## MgScTiCSn (space group Pmmm, no. 47), +1.5% uniaxial strain along [010]
HSE06 results
calculated VBM–CBM gap: 0.00 eV

## BaSr2Y (space group P4/mmm, no. 123)
MACE-MPA-0 (machine-learned potential) results
lowest optical phonon frequency at Γ (imaginary shown as negative): 47.87 1/cm

## Ti2GeSi3 (space group P4/mmm, no. 123), on the lattice of W2GeSi3
HSE06 results
calculated VBM–CBM gap: 0.00 eV

## VWS4 (space group Amm2, no. 38), on the lattice of NbWS4
r²SCAN+rVV10 results
calculated VBM–CBM gap: 0.00 eV

## A15 tungsten
LDA results
DOS near EF (about ±0.2 eV): 0.308 states/eV per atom

## Fr3CsPt2H4 (space group Amm2, no. 38)
PET-MAD-S 1.6 (machine-learned potential) results
remark: doubtful: it relaxed to a cell whose proportions differ from the given one's by over 8%
E_form: -0.37 eV atom⁻¹

## Ta2NbWC2 (space group P3m1)
r²SCAN results
E_form: -0.54 eV atom⁻¹

## V3W5 (space group Im-3m, no. 229)
GGA-PBEsol results
Voigt-Reuss-Hill Poisson ratio ν_VRH: 0.329
vL (polycrystal): 5.284 km/s
vt (polycrystal): 2.667 km/s
Debye temperature from elastic wave velocities: 364.0 K

## Sc2SbTe (space group P4/mmm, no. 123)
HSE06 results
DOS near EF (about ±0.2 eV): 0.381 states/eV per atom
Fermi velocity averaged over the Fermi surface: 6.643 10⁵ m/s

## HfRh2Zn (space group Pmmm, no. 47), on the lattice of TaRh2Zn
r²SCAN+SOC results
DOS near EF (about ±0.2 eV): 0.276 states/eV per atom
Fermi velocity averaged over the Fermi surface: 6.069 10⁵ m/s

## Rb2TaNbO6 (space group R3m, no. 160)
PET-OMAD-S (machine-learned potential) results
lowest optical phonon frequency at Γ (imaginary shown as negative): 138.8 1/cm

## beta-indium monoselenide (space group P6_3/mmc, no. 194), +0.5% uniaxial strain along [11-20]
RS-DDH results
calculated direct band gap: 1.236 eV
observed: unstrained InSe (P63/mmc): band gap = 1.34 eV (single crystal, 17 K, optical absorption edge)

## Ga2AlBAs4 (space group P-42m, no. 111)
r²SCAN results
a: 5.471 Å
c: 5.432 Å
crystal density: 4.870 g/cm3
mean distance to the closest neighbouring atom: 2.266 Å

## B2NAs (space group R3m), on the lattice of B2NP
LDA results
DOS near EF (about ±0.2 eV): 0.067 states/eV per atom

## La2Sc3P4As (space group Imm2, no. 44)
MS0 results
calculated VBM–CBM gap: 0.00 eV

## WCu2Ni (space group P4/mmm), on the lattice of WRu2Ni
HSE06 results
remark: without LO-TO splitting
top zone-centre optical mode: 223 1/cm

## zirconium molybdate (space group C2/m, no. 12), +2.25% shear strain between [100] and [010]
r²SCAN+D3(BJ) results
total energy per atom referenced to zero strain: 0.955 meV per atom
shear stress σs: 0.930 GPa

## WCo3AlCu (space group I4/mmm, no. 139)
PBEsol+DMFT results
long-time d-shell moment in the paramagnet (maximum over sites): 0.456 μ_B
max. instantaneous d moment: 1.441 μ_B
quasi-particle mass in units of the bare band mass: 1.554

## InAl3As4 (space group P-43m, no. 215), +1.6% uniaxial strain along [001], other dimensions held
GGA-PBEsol results
total energy per atom referenced to zero strain: 1.877 meV per atom
uniaxial stress (tension positive): 1.577 GPa

## Ti2Mn2Al3Ga (space group I4mm)
GGA-PBEsol results
mixing enthalpy with respect to P4/mmm TiMnAl2 and P4/mmm TiMnGa2: -2.802 meV per atom
Voigt-Reuss-Hill Poisson ratio ν_VRH: 0.247
vL (polycrystal): 6.734 km/s
vt (polycrystal): 3.901 km/s
Debye temperature from elastic wave velocities: 533.3 K

## NbPd6Sb (space group P4/mmm)
PET-OMAD-S (machine-learned potential) results
volume per atom: 15.5 Å^3/atom

## BaSr3Zn2As2Sb2 (space group Pm, no. 6)
GW (G0W0@r²SCAN) results
calculated VBM–CBM gap: 1.03 eV

## CaMgS2 (space group P4/mmm, no. 123)
PBEsol+SOC results
E_form: -1.78 eV atom⁻¹

## Li3Sc3Ag3Al2Ga (space group Imm2)
MACE-MPA-0 (machine-learned potential) results
vt (polycrystal): 2.667 km/s
Debye temperature from elastic wave velocities: 344.0 K